DFT results

- Hg2MgS3 (space group Imm2), In atom occupying a Hg lattice site, substituted fraction x = 1/10: HSE theoretical max. energy gap near E_F 1.438 eV, theoretical HOMO-LUMO energy gap ΔE_HL 0.000 eV
- M'-YTaO4 (space group P2/c), Ir substituting for Y, 1 in 4: r2SCAN+D3(BJ)+SOC theoretical max. energy gap near E_F 1.937 eV, theoretical HOMO-LUMO energy gap ΔE_HL 1.937 eV [expt.: YTaO4 (P2/c): optical gap 5.1 eV (at an unstated temperature, from absorption and luminescence, on a powder)]